DFT results

| formula | space group | case | functional | enthalpy of formation [eV atom⁻¹] | experimental value |
|---|---|---|---|---|---|
| Mn1 Pt1 Y1 | Pnma, No. 62 | treated as non-magnetic | r²SCAN | -0.32 | - |
| Al1 Ca1 Lu1 O4 | C2, No. 5 | - | r²SCAN | -3.47 | - |
| Mn6FeGe2 | P42/mnm | - | r²SCAN | -0.08 | - |
| Bi2 Cs1 Li1 Mg2 | Pmm2, No. 25 | - | HSEsol | -0.53 | - |
| Ag1 In1 Lu1 | P-62m, No. 189 | - | r²SCAN | -0.43 | - |
| Li3PO4 | P63mc | - | r²SCAN | -2.57 | Li3PO4 (Pmn21): formation enthalpy -2096 kJ/mol (powder, 298.15 K, evaluated thermochemical data) |
| Cl6 Cs2 Sn1 | P-3m1, No. 164 | - | PBE | -1.54 | - |
| Ag1 As2 Cs2 K3 | R-3m, No. 166 | - | r2SCAN+rVV10 | -0.47 | - |
| Li3CuS2 | R3m | - | r²SCAN | -1.17 | - |
| Hf1 I7 Ta1 Te1 | P2, No. 3 | - | r2SCAN+D4 | -0.73 | - |
| Cl1 Dy1 O3 Ti1 | C2/m, No. 12 | - | r²SCAN | -3.43 | - |
| K6Tl2Pb7 | P1 | - | r²SCAN | -0.27 | - |